Calculated properties

[PET-OMAD-S (machine-learned potential)] PtLa2As2 [P63/mmc, no. 194], -3% isotropic strain within the (0001) plane: strain energy per atom = 19.95 meV per atom, average in-plane stress (tensile positive) = -4.190 GPa
[MACE-MPA-0 (machine-learned potential)] Cu3Ni3Ru [I4mm, no. 107]: elastic stiffness c44 = 107.1 GPa, ν_VRH = 0.332, isotropic aggregate V_P = 5.373 km s⁻¹, polycrystalline transverse sound velocity = 2.693 km s⁻¹, elastic-constant Debye temperature T_D = 394.2 K
[LDA] Co6PtPd [P4/mmm], +3.6% uniaxial strain along [110], other dimensions held: magnetic moment per atom = 1.41 μB per atom
[r2SCAN] Ir2SrP2 [I4/mmm, no. 139], [110] axis strained by +3%, remaining dimensions unchanged: electronic DOS in a window of about ±0.2 eV centered on the Fermi energy = 0.405 states/eV per atom, strain energy per atom = 14.95 meV per atom, axial stress under uniaxial loading (tensile positive) = 8.045 GPa
[LDA] PbBaO2 [P4/mmm, no. 123]: incompressibility = 99 GPa
[PBEsol] Fe2SrBa3Se9 [P3m1, no. 156] (remark: not the ground state): volume = 27.8 A^3/atom
[HSE06+D3(BJ)] W4Te7S [Pm, no. 6], -1.5% isotropic strain within the (001) plane: computed band gap = 0.00 eV
[revTPSS] Ru4W [I4/m, no. 87], using the WAl4 cell parameters: electronic DOS in a window of about ±0.2 eV centered on the Fermi energy = 1.203 states/eV per atom
[r2SCAN] Ga7N3As4 [R3m, no. 160]: formation energy from the elements = -0.19 eV atom⁻¹
[HSE06] Li2RbTlTeSe [Pm, no. 6], -1.5% isotropic strain within the (001) plane: computed band gap = 1.90 eV
[SevenNet-0 (machine-learned potential)] AlCo3Ni3Ru [R3m, no. 160]: elastic stiffness c44 = 36.23 GPa, ν_VRH = 0.401, isotropic aggregate V_P = 5.034 km s⁻¹, polycrystalline transverse sound velocity = 2.043 km s⁻¹, elastic-constant Debye temperature T_D = 306.3 K
[r2SCAN] carbon bisulfide [P42/mnm, no. 136]: computed min. direct gap = 3.176 eV
[HSE06] MgZn3Se4 [C2/m]: mass density = 5.683 g/cc, average nearest-neighbor distance = 2.548 Å, unit cell dimension a = 12.68 Å, lattice constant b = 3.816 Å, unit cell dimension c = 6.610 Å, lattice parameter β (conventional cell) = 101.4 degrees
[PBEsol] Sr4TeSe3 [P4/mmm, no. 123]: volume = 31.5 A^3/atom
[r2SCAN] Al3Ru4Ti [Cmmm, no. 65] (remark: doubtful: the average over energy may be far from the value at the Fermi level itself, and can even change the other way): electronic DOS in a window of about ±0.4 eV centered on the Fermi energy = 0.708 states/eV per atom
[MACE-MPA-0 (machine-learned potential)] zinc blende aluminum monophosphide: volume = 20.7 A^3/atom
[SevenNet-l3i5 (machine-learned potential)] L12 Pd3Ti [Pm-3m, no. 221], -2.4% isotropic strain within the (111) plane (remark: without LO-TO splitting): top zone-centre optical mode = 242 cm-1
[PBEsol+DMFT] RuAgKCl6 [P312, no. 149]: maximum dynamically screened moment of a d shell in the paramagnetic state = 1.754 Bohr magnetons, instantaneous d-shell moment (maximum over sites) = 2.127 Bohr magnetons
[GLLB-SC] Ga2SeTe2 [Imm2, no. 44], uniaxial strain ∥ [100]: +1.5%: reciprocal of the direction-averaged inverse hole effective mass = 0.445 m0
[r2SCAN] Zn4Au6NbTa [P4/mmm, no. 123], pressurized to 15 GPa: volume = 15.0 A^3/atom
[WC] Ru6AgRh [P2/m, no. 10] (remark: doubtful: it includes the strain energy of another functional's geometry): formation energy from the elements = 0.22 eV atom⁻¹
[r2SCAN] RhCr [Pm-3m, no. 221]: magnetic moment per atom = 1.60 μB per atom
[PBEsol] Pd6Si [P4/mmm, no. 123], pressurized to 2 GPa: electronic DOS in a window of about ±0.2 eV centered on the Fermi energy = 0.609 states/eV per atom
[PET-OMat-S (machine-learned potential)] NiAuPt4Co2 [P4mm, no. 99]: Voigt–Reuss–Hill shear modulus = 66.69 GPa, Young's modulus (Voigt–Reuss–Hill average) = 178.8 GPa, elastic stiffness c11 = 333.2 GPa, elastic stiffness c12 = 101.5 GPa, elastic stiffness c13 = 147.0 GPa, elastic stiffness c33 = 235.1 GPa
[r2SCAN] Sn3Au3CuAg [P3m1, no. 156], ε_biax = +3% in the (10-10) plane, all other strains zero (remark: doubtful): strain energy per atom = 20.68 meV per atom
[EAM (force field)] Ag2Mo [Immm, no. 71]: Voigt–Reuss–Hill shear modulus = 33.52 GPa, Young's modulus (Voigt–Reuss–Hill average) = 91.91 GPa, ν_VRH = 0.371, isotropic aggregate V_P = 4.051 km s⁻¹, polycrystalline transverse sound velocity = 1.834 km s⁻¹, elastic-constant Debye temperature T_D = 238.0 K
[PBEsol] iron monoselenide [P63/mmc, no. 194] (remark: not the ground state): volume = 14.8 A^3/atom [lab value: volume 17.02 Å³/atom (diffraction)]
[HSE06+D3] C18H10Cl2P2 [P21/c]: computed band gap = 3.46 eV
[PBEsol] rock-salt BaS [Fm-3m], +1.6% biaxial strain in the (111) plane: strain energy per atom = 3.423 meV per atom, average in-plane stress (tensile positive) = 1.107 GPa
[PBEsol] La4Co3Zn [Pmm2], on the lattice of La4Pt3Zn: average nearest-neighbor distance = 2.612 Å, Co-site bond length averaged over the 9 nearest neighbours = 2.935 Å
[r2SCAN] bismuth orthoniobate [Cmc21, no. 36], ε_biax = +1.5% in the (001) plane, all other strains zero: reciprocal of the direction-averaged inverse hole effective mass = 1.445 m0, strain energy per atom = 4.836 meV per atom, average in-plane stress (tensile positive) = 4.101 GPa
[HSE06+D3] C3H3BrN2O3 [P21/m, no. 11], +1% isotropic strain within the (001) plane: computed min. direct gap = 4.341 eV, strain energy per atom = -0.149 meV per atom, average in-plane stress (tensile positive) = 0.150 GPa